First-principles data

## ilmenite-type ZnSnO3 (R-3, rhombohedral), Ta substitutional on Sn, 1 in 8
r2SCAN meta-GGA results
lattice constant a: 5.317 Å
lattice constant c: 14.10 Å
mean distance from the doped site to its 6 nearest neighbours: 2.009 Å
change in volume per atom: 0.931 %

## 1T-SnSe2 (P-3m1, trigonal), Mg substitutional on Sn, 1 in 9
r2SCAN+rVV10 results
lattice constant a: 3.868 Å
lattice constant c: 5.836 Å
mean distance from the doped site to its 6 nearest neighbours: 2.720 Å
change in volume per atom: -4.497 %

## TiS2 (I41/amd), I substituting for S, 1 in 16
DFT (PBEsol) results
lattice constant a: 6.898 Å
lattice constant c: 9.720 Å
mean distance from the doped site to its 3 nearest neighbours: 2.826 Å
change in volume per atom: 3.938 %

## Al10Ge2O19 (Cmc21, orthorhombic), F substitutional on O (site 15 of 15), 1 in 38
HSE06 hybrid DFT results
lattice constant a: 5.850 Å
lattice constant b: 30.88 Å
lattice constant c: 7.757 Å
mean distance from the doped site to its 3 nearest neighbours: 2.021 Å
change in volume per atom: 1.098 %

## Cu2CdGeS2Te2 (P1, triclinic)
r2SCAN meta-GGA results
lattice constant a: 5.834 Å
lattice constant b: 5.840 Å
lattice constant c: 6.897 Å
density: 5.482 g/cm³
mean distance to the nearest neighbour: 2.402 Å
mean distance from Cd to its 4 nearest neighbours: 2.700 Å

## NaHClBr (Cm, monoclinic)
DFT (PBEsol) results
lattice constant a: 7.630 Å
lattice constant b: 4.410 Å
lattice constant c: 6.601 Å

## Cs2ZrBr5I (I4mm), Rb substituting for Cs, 1 in 8
r2SCAN meta-GGA results
lattice constant a: 7.877 Å
lattice constant c: 11.15 Å
mean distance from the doped site to its 12 nearest neighbours: 3.914 Å
change in volume per atom: -0.676 %

## Rb4SSe (P4/mmm, tetragonal), Cl substitutional on S, 25% Cl
r2SCAN meta-GGA results
lattice constant a: 5.649 Å
lattice constant c: 7.972 Å
mean distance from the doped site to its 8 nearest neighbours: 3.571 Å
change in volume per atom: 2.861 %

## Ba3Sn5 (Cmcm, orthorhombic)
r2SCAN meta-GGA results
lattice constant a: 11.11 Å
lattice constant b: 9.134 Å
lattice constant c: 11.22 Å
lab value: a = 10.995, b = 8.987, c = 11.176 Å (diffraction, on the paper's own axes)

## Mg6Rh2Pd (P-3m1, trigonal)
r2SCAN meta-GGA results
lattice constant a: 4.530 Å
lattice constant c: 8.464 Å

## B2 ScRu, Zr substitutional on Sc, 1 in 16
r2SCAN meta-GGA results
lattice constant a: 3.203 Å
mean distance from the doped site to its 8 nearest neighbours: 2.758 Å
change in volume per atom: 0.343 %

## IrAl3 (P63/mmc, hexagonal), Li substitutional on Ir, 12.5% Li
r2SCAN meta-GGA results
lattice constant a: 4.261 Å
lattice constant c: 7.785 Å
mean distance from the doped site to its 11 nearest neighbours: 2.645 Å
change in volume per atom: 0.091 %

## HfRuNiZn (Pmmm, orthorhombic), Li substitutional on Ni, 1 in 8
r2SCAN meta-GGA results
lattice constant a: 3.394 Å
lattice constant b: 4.059 Å
lattice constant c: 4.173 Å
mean distance from the doped site to its 12 nearest neighbours: 2.775 Å
change in volume per atom: 0.700 %

## BaYP2O8 (P-3m1, trigonal), Si substitutional on P, 1 in 6
r2SCAN meta-GGA results
lattice constant a: 5.404 Å
lattice constant c: 7.663 Å
mean distance from the doped site to its 4 nearest neighbours: 1.617 Å
change in volume per atom: 0.713 %

## Na3Sr3Sb2Bi (P-62m, hexagonal)
HSE06 hybrid DFT results
lattice constant a: 8.297 Å
lattice constant c: 4.890 Å
density: 4.468 g/cm³
mean distance to the nearest neighbour: 3.283 Å
shortest distance between two atoms: 3.173 Å

## Mn5Si3-type Y5Si3, Na substitutional on Si, 1 in 12
r2SCAN meta-GGA results
lattice constant a: 8.511 Å
lattice constant c: 6.393 Å
mean distance from the doped site to its 11 nearest neighbours: 3.300 Å
change in volume per atom: 1.618 %

## VPt4Pd2 (C2/m, monoclinic)
r2SCAN meta-GGA results
lattice constant a: 8.736 Å
lattice constant b: 3.872 Å
lattice constant c: 6.173 Å
density: 16.79 g/cm³
mean distance to the nearest neighbour: 2.696 Å
β of the conventional cell: 98.39 °

## HgZn3Se2Te2 (P3m1, trigonal), Sb substitutional on Se (next to 4 Zn), 1 in 8
r2SCAN meta-GGA results
lattice constant a: 4.228 Å
lattice constant c: 14.21 Å
mean distance from the doped site to its 4 nearest neighbours: 2.559 Å
change in volume per atom: 1.002 %

## CoTiRhSe4 (Cm)
r2SCAN meta-GGA results
lattice constant a: 13.23 Å
lattice constant b: 3.647 Å
lattice constant c: 6.090 Å
density: 6.668 g/cm³
mean distance to the nearest neighbour: 2.462 Å
β of the conventional cell: 117.1 °

## HgN2 (C2/m, monoclinic), In substitutional on Hg, 1 in 12
r2SCAN meta-GGA results
lattice constant a: 3.318 Å
lattice constant b: 5.930 Å
lattice constant c: 7.492 Å
mean distance from the doped site to its 10 nearest neighbours: 3.387 Å
change in volume per atom: -7.920 %

## HfRh2Al5 (I4/mmm, tetragonal)
r2SCAN meta-GGA results
lattice constant a: 4.062 Å
lattice constant c: 14.84 Å
density: 7.045 g/cm³
mean distance to the nearest neighbour: 2.569 Å
shortest distance between two atoms: 2.468 Å

## Cu3AsS4 (I-42m, tetragonal), Pb substitutional on Cu (site 1 of 2), 1 in 15
r2SCAN meta-GGA results
lattice constant a: 5.388 Å
lattice constant c: 10.42 Å
mean distance from the doped site to its 4 nearest neighbours: 2.793 Å
change in volume per atom: 4.357 %

## AuAgC4N4 (P2/c, monoclinic), As substitutional on N (site 2 of 2), 1 in 16
r2SCAN meta-GGA results
lattice constant a: 5.750 Å
lattice constant b: 5.582 Å
lattice constant c: 13.39 Å
mean distance from the doped site to its nearest neighbour: 1.662 Å
change in volume per atom: 3.401 %

## Ti2Pt2NiCuAl2 (P-4m2, tetragonal), Ag substitutional on Ni, 1 in 4
r2SCAN meta-GGA results
lattice constant a: 4.335 Å
lattice constant c: 6.096 Å
mean distance from the doped site to its 8 nearest neighbours: 2.714 Å
change in volume per atom: 1.574 %